Simulation summary

Formula & Symmetry & Case & expt. & Method & Remark & Highest-frequency Γ mode without LO–TO splitting [cm^-1] \\
\hline
cubic SrSi₂ & - & -3% biaxial strain parallel to (111) & - & PBEsol & without LO-TO splitting & 458 \\
YInCs₂Br₆ & Fm3̄m & fixed Cs₂NaYBr₆ cell & - & PBE & without LO-TO splitting & 216 \\
Hg₂Th & P6₃/mmc & - & - & r²SCAN & without LO-TO splitting & 131 \\
YScN2 & P4/mmm & -4.5% uniaxial strain along [100] & - & PBE & without LO-TO splitting & 508 \\
CsCl-type RuSi & - & - & - & PBE & without LO-TO splitting & 219 \\
IrPtAl2 & P4/mmm & - & - & SevenNet-0 (machine-learned potential) & without LO-TO splitting & 388 \\
Sn₄BNS₂ & P3̄m1 & - & - & PET-OMat-S (machine-learned potential) & without LO-TO splitting & 360 \\
ordered GaP₀.₈As₀.₂ & I4̄m2 & - & - & GFN1-xTB (tight binding) & without LO-TO splitting & 341 \\
La₂ZnP₂Te & P6̄m2 & - & - & PET-MAD-S 1.6 (machine-learned potential) & without LO-TO splitting & 419 \\
ZnNa₂ & I4/mcm & - & - & MACE-MPA-0 (machine-learned potential) & doubtful: it relaxed to a cell whose proportions differ from the given one's by over 8%; without LO-TO splitting & 171 \\
Al₂O₃ & Pnnm & at 4 gigapascals & Al2O3 (corundum, R-3c) at ambient pressure: highest zone-centre phonon 751 cm⁻¹ (ceramic, Raman backscattering) & PBE & without LO-TO splitting & 1168 \\
Pb₂LaBa₃ & Immm & - & - & MACE-MPA-0 (machine-learned potential) & without LO-TO splitting & 81 \\
ZrTiMg₂O₆ & R3 & - & - & MACE-MPA-0 (machine-learned potential) & without LO-TO splitting & 666 \\
ordered HgSe₀.₅S₀.₅ & P4̄m2 & - & - & Stillinger-Weber (force field) & without LO-TO splitting & 338 \\
PbSnSe2 & R-3m & - & - & PBEsol & without LO-TO splitting & 142 \\
ZrSnO₃ & R3m & +1% biaxial strain parallel to (0001) & - & PBEsol & without LO-TO splitting & 564 \\
Li2AuGa & F-43m & - & - & PET-OMAD-S (machine-learned potential) & without LO-TO splitting & 399 \\
Al₂GaN₃ & Immm & - & - & PBE & without LO-TO splitting & 630 \\
HfSi₅C₆ & P3m1 & - & - & GFN1-xTB (tight binding) & without LO-TO splitting & 857 \\
CdBr₂ & - & ultrathin sheet, in-plane strain: -0.75%, biaxial & - & PBEsol & without LO-TO splitting & 182 \\
diamond-cubic Ge & Fd3̄m & - & highest zone-centre phonon 300.7 cm⁻¹ (diamond, single crystal, 298 K, Raman scattering) & LAK & without LO-TO splitting & 291 \\
Ni3Zn3GaBi & Amm2 & - & - & PET-OMat-S (machine-learned potential) & without LO-TO splitting & 239 \\
AlScO₃ & C2/m & - & - & MACE-MPA-0 (machine-learned potential) & without LO-TO splitting & 742 \\
InGaBi₂S₆ & P6̄m2 & - & - & MACE-MPA-0 (machine-learned potential) & without LO-TO splitting & 320 \\